Calculated properties

HfVO4 in No. 65, (010) facet, 10.0 Å film; revPBE (remark: doubtful); magnetic moment 0.17 μB per atom
TiNbRu2 in Fm-3m, (110) surface, 8.7 Å film; DFT (LDA) (remark: doubtful: it includes the strain energy of another functional's geometry); specific surface energy 2.53 J m⁻²
TiCoSi in P-62m, (10-10) surface, 15.6 Å film; DFT-PBE; specific surface energy 2.81 J m⁻²
Pt2NiPdSi4 in No. 6; SCAN (remark: doubtful: it includes the strain energy of another functional's geometry); E_mix (ref. PtNiSi2 and PtPdSi2, both Pm) 2.831 meV atom⁻¹
Sc2AlN3 in No. 139, (001) facet, 13.1 Å film; DFT-r2SCAN; ionization potential 3.21 eV
GeSi4C5 in No. 156, neutral C-site vacancy (V_C) (site 1 of 5), 40-atom cell, from the pure elements; MS2 (remark: doubtful: it includes the strain energy of another functional's geometry); defect formation energy 4.72 eV
AlNbO4 in No. 30, (010) facet, 9.2 Å film; DFT-PBEsol; theoretical band-gap energy 2.85 eV
ZrOS in No. 198, (001) facet, 8.5 Å film; DFT-PBEsol; mean nearest-neighbour (NN) spacing 2.155 angstrom; vertical distance between the film's topmost and bottommost nuclei 6.973 angstrom; shortest interatomic distance 1.898 angstrom
Pb2HfTiO6 in No. 99; HSEsol; theoretical band-gap energy 2.86 eV
hexagonal LaCl3 in P63/m, neutral Cl vacancy, 24-atom cell; DFT-PBEsol; theoretical largest gap near EF 3.651 eV; theoretical E_LUMO − E_HOMO 0.287 eV; vs expt.: undoped LaCl3 (P63/m): band gap 7.0 eV
W3MoSe4Te4 in No. 156, neutral Te-site vacancy (V_Te) (site 4 of 4), 36-atom cell, from the pure elements; rev-vdW-DF2; defect formation energy 2.43 eV
K2BiPb3 in No. 166; PET-OMat-S (machine-learned potential); polycrystalline transverse sound velocity 1.103 km/s; Debye temperature from elastic constants 111.0 K
Nb2CN in No. 44; DFT-PBE; a-axis lattice constant 3.006 angstrom; lattice parameter b 5.734 angstrom; c-axis lattice parameter 5.211 angstrom; mass density 7.832 g/cm3; mean nearest-neighbour (NN) spacing 2.233 angstrom; shortest interatomic distance 2.230 angstrom
MnFe in Pm-3m, (110) surface, 3.9 Å film; PET-OMat-S (machine-learned potential); specific surface energy 2.39 J m⁻²
Hf2Zr3N5 in Immm; DFT-PBEsol; formation energy per atom -1.98 eV/atom
Mg2Zn4S3Te3 in No. 8; PET-OMAD-S (machine-learned potential); formation energy per atom -0.71 eV/atom